Simulation summary

According to rVV10, monoclinic Br2 I6 Nb1 Ta1 (space group C2, #5) (uniaxial [010] strain of -0.75%) has a theoretical band-gap energy of 0.20 eV.

According to DFT (PBEsol), tetragonal Ag1 Ga2 Sc2 (space group P4/mbm, #127) has a K_0 of 92 GPa.

At the DFT (PBEsol) level, rhombohedral Ag2 Cl6 Na1 Sc1 (space group R3, #146) shows a static dielectric constant of 9.9.

At the DFT (PBEsol) level, MnNi5Ga4 (space group P4/mmm) (at 10 GPa) shows a D(E) averaged from about 0.2 eV below to about 0.2 eV above E_F of 0.509 states/eV per atom, a spin polarisation near the Fermi level of -7.53 % and a highest spin moment of any atom of 3.174 μB.

At the WC level, cubic Ir1 O3 Ru1 (space group Pm-3m, #221) (remark: doubtful) shows a D(E) averaged from about 0.2 eV below to about 0.2 eV above E_F of 1.258 states/eV per atom and a highest spin moment of any atom of 0.000 μB.

At the DFT-LDA level, tetragonal Al5 As1 N2 P2 (space group I-4m2, #119) (fixed Al5N2P2Sb cell) shows a D(E) averaged from about 0.2 eV below to about 0.2 eV above E_F of 0.087 states/eV per atom.

According to HSE06 hybrid DFT, monoclinic Hf1 Mo4 O16 Zr1 (space group C2, #5) (ε_biax = +0.5% in the (001) plane) has a threshold energy for strong absorption (10 per micrometer) of 4.710 eV, a power reflection coefficient at 589 nm of 14.64 %, a refractive index at a wavelength of 589 nm of 2.239, a k (589 nm) of 0.000, a refractive index at a wavelength of 193 nm of 2.343 and a k (193 nm) of 1.502.

At the r2SCAN+D3(BJ) level, monoclinic C3HClTe3 (space group P2_1/c, #14) shows a hole effective mass (harmonic mean over directions) of 1.245 m0.

According to DFT (PBEsol), rhombohedral Li1 S2 Sm1 (space group R-3m, #166) has a c12 of 33.35 GPa, a c13 of 27.36 GPa, a c33 of 61.38 GPa, a c44 of 20.94 GPa, a highest spin moment of any atom of 5.215 μB and a Hill-averaged Poisson ratio of 0.273.

Experimentally, C6H3F3 (C2/c) has a volume of 11.65 Å³/atom (233 K, diffraction). At the r2SCAN+D3(BJ)+SOC level, monoclinic C6H3F3 (space group C2/c, #15) shows an atomic volume of 10.7 Å^3/atom.

At the MN15-L level, tetragonal Ni2 Rh1 W1 (space group I4/mmm, #139) shows a D(E) averaged from about 0.2 eV below to about 0.2 eV above E_F of 0.646 states/eV per atom and an average v_F of 3.563 10⁵ m/s.

At the r2SCAN meta-GGA level, trigonal Ge4 Ni7 Ru1 (space group P-3m1, #164) shows a formation energy from the elements of -0.22 eV/atom.

According to WC, trigonal C2 Sc3 (space group P-3m1, #164) has a D(E) averaged from about 0.2 eV below to about 0.2 eV above E_F of 0.455 states/eV per atom.

At the HSE06+D3 level, Hf3S5Se (space group Cm) (+0.75% shear strain between [010] and [100]) shows an average nearest-neighbor distance of 2.538 angstrom, a shortest Hf nearest-neighbour distance of 2.520 angstrom and a largest Hf–ligand distance in the first coordination shell of 2.661 angstrom.

According to PBEsol+DMFT, trigonal Co2 Fe3 (space group P-3m1, #164) (ε_biax = -3% in the (0001) plane) has a maximum PM-phase persistent d-shell moment of 2.270 μB and a maximum instantaneous local moment of a d shell of 2.580 μB.

According to r2SCAN+rVV10, triclinic C6H4F8N2O6 (space group P-1, #2) (uniaxial [100] strain of -1%) (remark: doubtful) has a conduction-band effective mass of 8.34 m0.

At the r2SCAN meta-GGA level, TaWC2 (space group Imm2) shows an atomic volume of 10.9 Å^3/atom.

At the r2SCAN meta-GGA level, triclinic As1 Ba4 Hg2 P3 (space group P1, #1) (P1 configuration, 38% heteroatomic pairs) shows an atomic volume of 31.5 Å^3/atom.

According to SevenNet-l3i5 (machine-learned potential), trigonal Bi1 Cu2 La1 O4 (space group P-3m1, #164) has a K_0 of 107 GPa.

At the DFT-LDA level, tetragonal As1 Ga2 In3 P4 (space group I-4m2, #119) (remark: doubtful: it includes the strain energy of another functional's geometry) shows a formation energy from the elements of -0.25 eV/atom.

At the DFT (PBEsol) level, tetragonal Co6 Ni1 Pt1 (space group P4/nmm, #129) (fixed NiPtCu6 cell) shows a theoretical band-gap energy of 0.00 eV.

At the r2SCAN meta-GGA level, PtCu6 (space group Fmmm) shows a mass per unit volume of 11.07 g/cm^3, an average nearest-neighbor distance of 2.462 angstrom, a lattice constant a of 2.709 angstrom, a unit-cell edge length b of 4.346 angstrom, a unit cell dimension c of 29.38 angstrom and a ⟨d_NN⟩ (Pt site, 14-fold coordination) of 2.759 angstrom.

According to r2SCAN+SOC, tetragonal Au4 Zr1 (space group I4/m, #87) has a theoretical band-gap energy of 0.00 eV.

At the MACE-MPA-0 (machine-learned potential) level, rhombohedral C3 Hf1 Ta2 V1 (space group R3m, #160) (ε_biax = +2% in the (0001) plane) shows a strain energy per atom of 15.49 meV/atom and a mean biaxial stress (tension positive) of 10.01 GPa.

At the rev-vdW-DF2 level, orthorhombic Ge4 Se1 Te3 (space group Pmc2_1, #26) shows a hole effective mass (harmonic mean over directions) of 0.112 m0.

At the DFT (PBEsol) level, an atomically thin sheet of Ge2 S1 Se1 shows a formation energy from the elements of -0.20 eV/atom.

According to LAK, cubic Ca6 O7 S1 V1 (space group F-43m, #216) has a theoretical band-gap energy of 0.00 eV.

According to DFT (PBEsol), trigonal Ga1 Pb1 Pt4 Y2 (space group P-31m, #162) has a formation energy from the elements of -0.91 eV/atom.

At the PET-OMat-S (machine-learned potential) level, InGa6P4As3 (space group R3m) shows a lowest zone-centre optic mode frequency (negative when imaginary) of 34.44 1/cm.

According to r2SCAN meta-GGA, ZrNiGe (space group P4/nmm) (at 10 GPa) has an atomic volume of 14.9 Å^3/atom.

According to PET-OMat-S (machine-learned potential), NbCo4Ge3 (space group I4/mmm) (remark: without LO-TO splitting) has an ω_max(Γ) of 260 1/cm.

At the SevenNet-l3i5 (machine-learned potential) level, hexagonal K1 Na1 Rb1 Sb1 (space group P-6m2, #187) shows a c44 of 6.89 GPa, a Hill-averaged Poisson ratio of 0.276, a polycrystalline P-wave velocity of 2.888 km s⁻¹, a polycrystalline transverse sound velocity of 1.606 km s⁻¹ and a Debye temperature Θ_D from the average sound velocity of 155.5 K.